Calculated properties

r²SCAN gives a (301) slab of W₈Ti in I4/mmm, No. 139 an electron work function of 4.8 eV.

DD-RSH-CAM with spin-orbit coupling gives In₂PbK₂O₆ in C2/m, No. 12 a calculated band gap of 4.6 eV.

r2SCAN+rVV10 predicts that Ti2Bi in I4/mmm has a highest magnetic moment on any atom of 0.96 Bohr magnetons, a magnetic polarization J of 0.17 T and an absolute value of the spin polarization at EF of 38 %.

r²SCAN predicts that Au₄Pd₂Sr in I4/mmm, No. 139 has a formation enthalpy of -0.5 eV atom⁻¹.

r2SCAN+rVV10 predicts that a (100) slab of AlLa in Cmcm, No. 63 has a surface energy per unit area of 1.2 J m⁻².

r²SCAN gives TiYSi in P4/nmm, No. 129 a volume per atom of 21 Å^3/atom.

r2SCAN+rVV10 gives ThSmN₂ in R3̄m, No. 166 a calculated density of 10.21 g/cm³, a formation energy with respect to competing phases of 5 meV/atom and a N(EF) of 0.28 per eV per atom.

r2SCAN+rVV10 gives SnAlF₅ in Immm, No. 71 a calculated density of 3.89 g/cm³, a formation energy with respect to competing phases of 107 meV/atom and an atomization energy per atom of 4.84 eV atom⁻¹.

r²SCAN gives La6Fe9Al4As in I4/mcm a B0 of 63 GPa.

r²SCAN gives Ga₄RuY₂Ge₂ in I4/mmm, No. 139 a formation enthalpy of -0.6 eV atom⁻¹.

PBEsol, from the optical spectrum predicts that Ga₃AuNd in I4mm, No. 107 (wavelength: 300, thickness: 10) has an ωp,intra of 4.35 eV.

r2SCAN+rVV10 gives InMgCs₂Br₆ in Fm3̄m, No. 225 a volume per atom of 33 Å^3/atom.

r2SCAN+U+rVV10 gives HfMnCl₆ in P3̄1c, No. 163 a r2SCAN+U BTE 4ph share of heat-carrying phonon scattering at room temperature of 13.0 % and a mean free path at which the normalized cumulative κph reaches 0.5 at room temperature in r²SCAN+U BTE calculations of 18.0 nm.

r2SCAN+rVV10 gives CsErO2 in P63/mmc (remark: 4f levels left out) a calculated band gap of 3.3 eV.

DD-r2SCANH with spin-orbit coupling predicts that spinel CdAl2S4 in Fd-3m has a minimum direct energy gap less the fundamental gap with the dielectric-dependent hybrid DD-r²SCANH of 0.00 eV.

PBE0 gives InAsO3 in Pnma an ε(0) of 14.

MPB, on r2SCAN predicts that Sr3Sn2O7 in Cmcm (gap: own) has a minimum wavelength for anomalous GVD in a waveguide of 724 nm.

In the lab, ScCuO2 (P63/mmc) shows a volume of 12.77 Å³/atom (100 K, diffraction). r²SCAN gives 2H-ScCuO₂ in P6₃/mmc, No. 194 a volume per atom of 13 Å^3/atom.

r²SCAN gives sulvanite-type TaCu₃Te₄ a high-frequency dielectric constant ε∞ of 8.85.

HSE06 gives Ca2CdSe3 in Cc a calculated band gap of 3.2 eV.

r²SCAN gives MnK₄O₄ in P1̄, No. 2 a volume per atom of 18 Å^3/atom.

r²SCAN predicts that AcSb in Fm3̄m, No. 225 has a lattice thermal conductivity along the most conductive direction at room temperature (BTE, r2SCAN) of 11.63 W/m·K.

G0W0@PBEsol predicts that Pd₂BaGe in Pmmn, No. 59 (start: PBEsol) has an inelastic lifetime τ of 2 eV electrons from PBEsol-based G0W0 of 4.6 fs, an electron inelastic mean free path at 2 eV (G0W0 on top of PBEsol) of 2.4 nm, a PBEsol+G0W0 quasiparticle lifetime of holes 2 eV below the Fermi level of 10.3 fs, a hole inelastic mean free path at 2 eV (G0W0 on top of PBEsol) of 1.6 nm and an electron inelastic mean free path at 5 eV (G0W0 on top of PBEsol) of 0.7 nm.

revTPSS gives BeCa₂Si₂O₇ in P4̄2₁m, No. 113 a formation enthalpy of -3.0 eV atom⁻¹.